Computed values

NaCl-type lanthanum nitride by DFT (PBE) -> lattice constant a 5.311 Å; vs lab value: a = 5.3 Å (NaCl type)
cubic aluminum antimonide by rVV10 -> energy of formation -0.18 eV/atom; vs lab value: formation enthalpy -50.2 kJ/mol, or -0.26 eV/atom (zincblende, 300 K)
FeSi-type PdGa by DFT (LDA) -> lattice constant a 4.834 Å; vs lab value: a = 4.88 Å (FeSi type (B20))
CsErZnTe$_{3}$ in Cmcm, No. 63, cell and ions relaxed in r2SCAN+rVV10 by r2SCANh (remark: 4f levels left out) -> computed least direct gap 2.23 eV; vs lab value: band gap 2.12 eV (approximate value)
spinel FeV$_{2}$O$_{4}$ by DFT (PBE) -> computed band gap 0.00 eV
cesium sodium bismuth chloride in Fm$\bar{3}$m, No. 225 by r2SCAN-L -> energy of formation -1.83 eV/atom
Na$_{2}$In$_{2}$SiS$_{6}$ in Cc, No. 9 by B3LYP -> volume 26.7 Å³/atom; vs lab value: volume 24.43 Å³/atom (293 K, diffraction)
C15 LuAl$_{2}$ by DFT (r2SCAN) -> volume 19.0 Å³/atom
rock salt zirconium nitride by DFT (r2SCAN) -> energy of formation -1.94 eV/atom; vs lab value: formation enthalpy -365.3 kJ/mol (298.15 K)
diiron arsenide in P4/nmm, No. 129 by hybrid DFT (HSE06) -> lattice constant a 3.699 Å, lattice constant c 6.449 Å; vs lab value: a = 3.634, c = 5.985 Å (Cu2Sb type)
potassium lead chloride in P2$_{1}$/c, No. 14 by SCAN (remark: it relaxed far from the starting structure; without LO-TO splitting) -> top optical phonon 218 cm-1
C40 chromium disilicide in P6$_{2}$22, No. 180 by rev-vdW-DF2 -> lattice constant a 4.400 Å, lattice constant c 6.350 Å; vs lab value: a = 4.42, c = 6.35 Å (C40)
Li$_{2}$SO$_{4}$·H$_{2}$O in P2$_{1}$, No. 4 by DFT (PBEsol) -> lattice constant b 4.804 Å, lattice constant c 8.183 Å, cell angle β 106.73 degrees; vs lab value: a = 5.455, b = 4.869, c = 8.176 Å (diffraction, on the paper's own axes)
strontium copper oxychloride in I4/mmm, No. 139 by HSE06+D3 -> lattice constant a 3.931 Å, lattice constant c 15.301 Å; vs lab value: a = 3.975, c = 15.618 Å (diffraction)
thallium bismuth telluride in R$\bar{3}$m, No. 166 by DFT (r2SCAN) -> volume 35.7 Å³/atom
rock salt zirconium carbide in Fm$\bar{3}$m, No. 225 by DFT (r2SCAN) -> volume 13.1 Å³/atom; vs lab value: volume 12.98 Å³/atom (298 K, diffraction)